DFT results

CuO [P4₂/mmc, no. 131], N_O, on 1 of 16 sublattice sites
functional: WC
density of states within about 0.4 eV of the Fermi level: 0.534 states/eV per atom

SnCdBaH₂ [P3m1, no. 156], V_Sn⁰, 40 atoms/cell
functional: DFT-PBEsol
density of states within about 0.4 eV of the Fermi level: 0.103 states/eV per atom

211 MAX phase AlV₂C, Zn_Al, x_Zn = 12.5%
functional: DFT (LDA)
density of states within about 0.4 eV of the Fermi level: 0.527 states/eV per atom

TaNbW2S8 [Pmm2], Bi substituting for S (next to 1 Ta and 2 W), 12.5% Bi
functional: DFT (LDA)
density of states within about 0.4 eV of the Fermi level: 0.399 states/eV per atom

AlGa₂As₂N [Pm, no. 6]
functional: DFT-PBEsol
density of states within about 0.4 eV of the Fermi level: 0.107 states/eV per atom
energy of mixing from Ga2AlN3 and Ga2AlAs3 in the Pm structure: 228.3 meV/atom

bcc Fe [Im3̄m, no. 229]
functional: DFT-r2SCAN
density of states within about 0.4 eV of the Fermi level: 0.737 states/eV per atom
spin polarisation near the Fermi level: -61.03 %
shear modulus (Hill average): 67.53 GPa
Young's modulus (Hill average): 178.9 GPa
elastic constant C11: 215.8 GPa
elastic constant C12: 146.5 GPa
measured: shear modulus = 82 GPa (polycrystal, electrolytic), Young's modulus = 212 GPa (polycrystal, 293 K, flexural resonance), C11 = 237 GPa (bcc, 250 K), C12 = 141 GPa (α, bcc, single crystal, 298 K)

Cr₂HgS₄ [I4₁/amd, no. 141], Sb_Hg, on 1 of 4 sublattice sites
functional: DFT-PBEsol
remark: doubtful
density of states within about 0.4 eV of the Fermi level: 0.191 states/eV per atom
spin polarisation near the Fermi level: -4.95 %

Ba₂N [R3̄m, no. 166], V_N⁰, 36 atoms/cell
functional: r2SCAN+D3(BJ)
density of states within about 0.4 eV of the Fermi level: 0.561 states/eV per atom

SnCu₂Mg [P6₃/mmc, no. 194], Bi_Sn, on 1 of 6 sublattice sites
functional: DFT-PBEsol
density of states within about 0.4 eV of the Fermi level: 0.284 states/eV per atom

Al₅Cu₄Ag [Cm, no. 8], Al_Cu⁰ (next to 7 Al and 4 Cu), 30 atoms/cell
functional: DFT-PBEsol
density of states within about 0.4 eV of the Fermi level: 0.234 states/eV per atom

NbHf₂TiC₄ [P1̄, no. 2]
functional: DFT-PBEsol
density of states within about 0.4 eV of the Fermi level: 0.237 states/eV per atom

W₆Ta [I4/mmm, no. 139]
functional: DFT-r2SCAN
density of states within about 0.4 eV of the Fermi level: 0.362 states/eV per atom

Ni3Cu3Sn2 [Pm], Cd substituting for Sn (site 2 of 2), 12.5% Cd
functional: DFT-r2SCAN
density of states within about 0.4 eV of the Fermi level: 0.503 states/eV per atom

ordered Pt₂Si₀.₅Ge₀.₅ [I4₁/amd, no. 141]
functional: DFT-PBE
density of states within about 0.4 eV of the Fermi level: 0.271 states/eV per atom

Fe2CoNi [P4/mmm], Li substituting for Ni, 12.5% Li
functional: DFT-PBE
density of states within about 0.4 eV of the Fermi level: 0.977 states/eV per atom
spin polarisation near the Fermi level: -63.30 %
net spin moment of the cell: 60.3 μB
largest spin moment on one atom: 2.673 μB

NbZrN₂ [Pmma, no. 51], O_N (next to 2 Nb and 4 Zr), x_O = 6.25%
functional: DFT-PBEsol
density of states within about 0.4 eV of the Fermi level: 0.382 states/eV per atom